DFT results

crystal	symmetry	system	experiment	method	remark	result
PdAg₅ (100)	Cmmm	6.1 Å thin film	-	PBEsol	-	surface energy 1.3 J/m²
LiScC₂O₆	R3̄	germanium on the carbon site, 1 out of 8	-	HSE06	doubtful: two programs disagree under PBEsol	substitution energy 1.2 eV
CaZnIn₂N₂	Imma	-	-	PET-OMAD-S (machine-learned potential)	doubtful: the cell and its end members may not have kept one structure	energy of mixing from CaInN and ZnInN in the P4/nmm structure 94.19 meV/atom
SrMnZrN₃	-	(110)-oriented film, ca. 9 Å thick, in the ordered crystal's own setting	-	HSE06	-	net magnetic moment 0.3 μB per atom
selenium disulphide	P1	-	-	HSE06+D3(BJ)	-	computed widest gap near the Fermi level 2.228 eV; computed gap between filled and empty levels 2.228 eV
AuZn₂Ga (110)	P4/mmm	4.9 Å thin film	-	HSE06	-	computed band gap 0.0 eV
Ge₇C	Imm2	neutral interstitial copper atom, 32-atom cell, C-rich growth conditions	-	optPBE-vdW	doubtful: it includes the strain energy of another functional's geometry	formation energy 1.2 eV
PbGe2Br6	C2/m	sheet, 2 layers	-	HISS	-	electron affinity 4.0 eV
Au₁₂CuIn₃	Amm2	neutral indium-on-gold antisite defect (site 3 of 7), vs. pure elements, 32 atoms/cell	-	PET-OMAD-S (machine-learned potential)	-	formation energy -0.2 eV
PtPdSe₄	C2/m	-	-	rev-vdW-DF2	-	volume 22 Å³ per atom
ordered Zr₀.₂Ti₀.₈	C2/m	scandium on the titanium site, 1 out of 24	-	LDA	-	density of states within about 0.4 eV of the Fermi level 1.617 states/eV per atom
orthorhombic copper metagermanate	-	selenium on the germanium site, 12.5% Se doping	undoped CuGeO3 (Pmma): optical gap 3.5 eV (roughly, at an unstated temperature, from the absorption edge)	r2SCAN+rVV10	not the ground state	computed widest gap near the Fermi level 0.858 eV; computed gap between filled and empty levels 0.858 eV
In2PSb	P3m1	Se substituting for P, 1 in 9	-	PBEsol	-	density of states within about 0.4 eV of the Fermi level 0.154 states/eV per atom
dimanganese boride	I4/mcm	sulfur on the boron site, 1 out of 8	-	r2SCAN	-	lattice constant a 5.064 Å; lattice constant c 4.114 Å; mean distance from the doped site to its 10 nearest neighbours 2.209 Å; change in volume per atom 2.739 %
AuAg₂SiSe₄	I4̄2m	aluminum on the silicon site, 1 out of 4	-	r2SCAN	-	lattice constant a 5.841 Å; lattice constant c 11.70 Å; mean distance from the doped site to its 4 nearest neighbours 2.376 Å; change in volume per atom 0.445 %
Pt6AuGa	P4/mmm	Ag substituting for Au, 1 in 4	-	PBEsol	-	density of states within about 0.4 eV of the Fermi level 0.848 states/eV per atom
ordered GaP₀.₃₇₅As₀.₆₂₅	R3m	neutral interstitial oxygen atom, 48-atom supercell	-	r2SCAN	-	computed widest gap near the Fermi level 1.208 eV; computed gap between filled and empty levels 1.208 eV
CaRhSiN (100)	P4/nmm	7.7 Å thin film	-	r2SCAN+D3(BJ)	doubtful	density of states within about 0.2 eV of the Fermi level 0.236 states/eV per atom
marcasite-type ruthenium dinitride	-	-	-	r2SCAN+SOC	-	density of states within about 0.4 eV of the Fermi level 0.429 states/eV per atom
NaCuMnSe₂	Cm	neutral selenium-on-copper antisite defect, vs. pure elements, 30 atoms/cell	-	HSE06	doubtful: it includes the strain energy of another functional's geometry	formation energy 3.2 eV
TaCo₈	I4/mmm	neutral vacancy on the cobalt sublattice (next to 11 Co and 1 Ta), 27-atom supercell	-	r2SCAN	-	mean outward shift of the defect site's first shell of neighbours -0.021 Å; largest shift of a host atom 0.195 Å
Zr₂Ir₂Cu₂AlGa	P4̄m2	-	-	HSE06	-	computed band gap 0.0 eV
CuAlSSe	Cc	tin on the aluminum site, 1 out of 10	-	r2SCAN+rVV10	-	computed widest gap near the Fermi level 0.927 eV; computed gap between filled and empty levels 0.196 eV
InGa2Al2Sb5	Cm	-	-	PBEsol	-	volume 30 Å³ per atom
InGeTe₃	P2₁/m	-	-	r2SCAN	-	volume 32 Å³ per atom
B2 TiRu	-	molybdenum on the titanium site, 1 out of 16	-	PBEsol	doubtful	substitution energy 2.0 eV
Co₂ZrSi₂	I4/mmm	hafnium on the cobalt site, 1 out of 10	-	LDA	-	density of states within about 0.4 eV of the Fermi level 0.583 states/eV per atom
CuMnBiSe₃ (010)	P2₁/m	7.8 Å thin film	-	r2SCAN	not the ground state	ionization potential 5.2 eV
zirconium tritelluride	P2₁/m	titanium on the zirconium site, 1 out of 8	-	rVV10	-	density of states within about 0.4 eV of the Fermi level 0.344 states/eV per atom
BaCaCuBiO₅	P4mm	neutral vacancy on the calcium sublattice, vs. pure elements, 36 atoms/cell	-	PET-OMat-S (machine-learned potential)	-	formation energy 7.0 eV
gallium orthoniobate	P2/c	-	-	PBEsol	-	shear modulus (Hill average) 78.54 GPa; Young's modulus (Hill average) 208.9 GPa; Poisson's ratio (Hill average) 0.330; longitudinal speed of sound in a polycrystal 7.226 km/s; transverse speed of sound in a polycrystal 3.641 km/s
LaPtGa₂	-	(001)-oriented film, thickness t ≈ 9 Å (ordered-cell indices), In substitution at the outermost Ga sites	-	PBEsol	-	density of states within about 0.2 eV of the Fermi level 0.814 states/eV per atom